cubic ordered CdSe₀.₇₅S₀.₂₅ in #221
functional: DFT (PBE)
density of electronic states g(E) within roughly 0.4 eV on either side of the Fermi level: 0.142 states/eV per atom

tetragonal C1 Nb2 Si1 in #123
functional: PET-OMAD-S (machine-learned potential)
heat of formation: -0.08 eV per atom

Al3PAs2 in P3m1, neutral P vacancy, under +1.2% of biaxial strain in the (0001) plane ({111} on the underlying cubic axes), 24-atom cell
functional: LAK
remark: doubtful: the moment doesn't fit the electron count, so bands are partly filled on this k-mesh
cell spin magnetic moment: 0.778 Bohr magnetons
maximum site-projected spin moment: 0.062 Bohr magnetons

rhombohedral ordered AlP₀.₅As₀.₅(112̄0) slab in #160, slab thickness = 6.0 Å
functional: PBE+D3(BJ)
remark: doubtful: it includes the strain energy of another functional's geometry
surface energy: 1.10 J/m²

triclinic ordered In₀.₅Ga₀.₂₅Al₀.₂₅Sb in #1
functional: r2SCAN meta-GGA
calculated widest gap in the density of states around E_F: 0.371 eV
calculated highest occupied to lowest unoccupied eigenvalue gap: 0.371 eV

Pb2SSe in R-3m
functional: DFT-LDA
remark: doubtful: the gap is so narrow that the bands may be crossed or inverted
calculated E_g^dir: 0.147 eV
experimental value: PbS0.5Se0.5 (alloy, Fm-3m): band gap 0.33 eV (300 K)

MgCdB4H16 in Cmm2
functional: WC
calculated bandgap: 4.36 eV

orthorhombic ordered Ta₀.₅Nb₀.₅WS₄ in #25
functional: GFN1-xTB (tight binding)
volume per atom: 16.8 A^3/atom

orthorhombic titanium orthosilicate in #65, oxygen-site fluorine (FO) (next to 1 Si and 2 Ti), 12.5% F substitution
functional: DFT (PBEsol)
remark: doubtful
calculated widest gap in the density of states around E_F: 1.140 eV

LiBC5 in Amm2, neutral C vacancy (site 1 of 3), 28-atom cell, from the pure elements
functional: WC
remark: doubtful: it includes the strain energy of another functional's geometry
E_form: 6.78 eV

monoclinic Mo1 Nb1 in #10
functional: MACE-MPA-0 (machine-learned potential)
heat of formation: -0.06 eV per atom

body-centered cubic gold
functional: r2SCAN meta-GGA
lattice constant a: 3.281 Å
ρ_calc: 18.52 g/cc
average nearest-neighbor distance ⟨d_NN⟩: 2.841 Å
avg. distance from Au to its 8 NNs: 2.841 Å
experimental value: Au (Fm-3m): density 19.32 g/cm³ (cast)

α-cristobalite-like CO2 in P41212, (100) surface, 4.0 Å film
functional: DFT-LDA
ionization potential (IP): 8.27 eV

cubic ordered K₂Se₀.₇₅S₀.₂₅ in #221
functional: DFT (PBE)
static dielectric constant ε_0: 6.4

monoclinic ordered Zr₀.₅Ti₀.₅Te₂ in #10, two-dimensional (2D) nanosheet, layer count 1
functional: PBE+D3(BJ)
work function Φ: 4.84 eV

orthorhombic H1 In1 O2(100) slab in #31, slab thickness = 4.9 Å
functional: DFT (PBEsol)
electron affinity: 4.57 eV

monoclinic ordered Hf₀.₂₅Zr₀.₂₅Ti₀.₅O₂ in #6
functional: DFT (PBEsol)
avg. distance from Hf to its 5 NNs: 2.004 Å
avg. distance from Zr to its 5 NNs: 2.024 Å

HfNbZr4Ti2Si8 in Pm
functional: PET-OMAD-S (machine-learned potential)
Hill shear modulus: 91.76 GPa
VRH-averaged elastic modulus E: 227.2 GPa
highest Gamma-point phonon wavenumber of the calculated cell: 421.0 cm^-1
mixing energy relative to HfZr₂TiSi₄ and NbZr₂TiSi₄ in the Pm structure: -2.408 meV per atom

CdSnTe3 in R3m, (11-20) surface, 8.8 Å film
functional: DFT (PBE)
ionization potential (IP): 4.79 eV

HfZr2N3 in I4/mmm
functional: DFT (PBEsol)
density of electronic states g(E) within roughly 0.2 eV on either side of the Fermi level: 0.308 states/eV per atom

monoclinic ordered In₀.₄Al₀.₆As₀.₂Sb₀.₈ in #8, neutral antisite antimony on the aluminum sublattice (SbAl) (site 2 of 3), 30-atom host supercell
functional: PBEsol+D3
remark: doubtful
cell spin magnetic moment: 0.186 Bohr magnetons
maximum site-projected spin moment: 0.032 Bohr magnetons

monoclinic Ge2 Pt3 Zn3 in #6, zinc-site magnesium (MgZn) (next to 5 Pt and 1 Zn), substitution level 1/12
functional: r2SCAN meta-GGA
density of electronic states g(E) within roughly 0.4 eV on either side of the Fermi level: 0.304 states/eV per atom

TaRuSb in F-43m, Ir substituting for Ru, 1 in 8
functional: vdW-DF-cx
remark: doubtful: it includes the strain energy of another functional's geometry
substitution energy E_sub: 0.38 eV

orthorhombic Co1 Cu1 Si2(010) slab in #26, slab thickness = 11.3 Å
functional: MACE-MPA-0 (machine-learned potential)
surface energy: 1.43 J/m²